Simulation summary

yellow-phase cesium lead iodide
functional: BEEF-vdW
cell parameter a: 10.969 Å
cell length b: 4.958 Å
lattice constant c: 18.447 Å
measured: a = 10.45, b = 4.796, c = 17.76 Å (295 K, diffraction, on the paper's own axes)

FeB-type HfSi in Pnma
functional: r2SCAN
cell parameter a: 6.868 Å
cell length b: 3.772 Å
lattice constant c: 5.226 Å
measured: a = 6.889, b = 3.772, c = 5.223 Å (diffraction, on the paper's own axes)

double perovskite Ca₂AlTaO₆
functional: r2SCANh
cell parameter a: 5.352 Å
cell length b: 5.411 Å
lattice constant c: 9.281 Å
angle β between lattice vectors a and c: 125.08 °

orthorhombic SiP in Cmc21
functional: PBEsol
cell parameter a: 3.505 Å
cell length b: 20.420 Å
lattice constant c: 13.627 Å
measured: a = 3.526, b = 20.563, c = 13.666 Å (293 K, diffraction, on the paper's own axes)

CeTe3 in Cmcm
functional: revPBE
remark: it relaxed far from the starting structure
cell parameter a: 4.432 Å
cell length b: 32.006 Å
lattice constant c: 4.479 Å
measured: b = 26.02 Å (single crystal, X-ray diffraction, on the paper's own axes)

CeRhAs in Pnma, no. 62
functional: RPBE
cell parameter a: 7.698 Å
cell length b: 4.436 Å
lattice constant c: 7.309 Å
measured: a = 7.535, b = 4.308, c = 7.365 Å (on the paper's own axes)

Sr₅Nb₄O₁₅ in P3̄c1, no. 165
functional: PBE
cell parameter a: 5.708 Å
lattice constant c: 23.205 Å
measured: a = 5.666, c = 22.968 Å (293 K, diffraction)

L21 Ru₂VSi
functional: PBE0
cell parameter a: 5.886 Å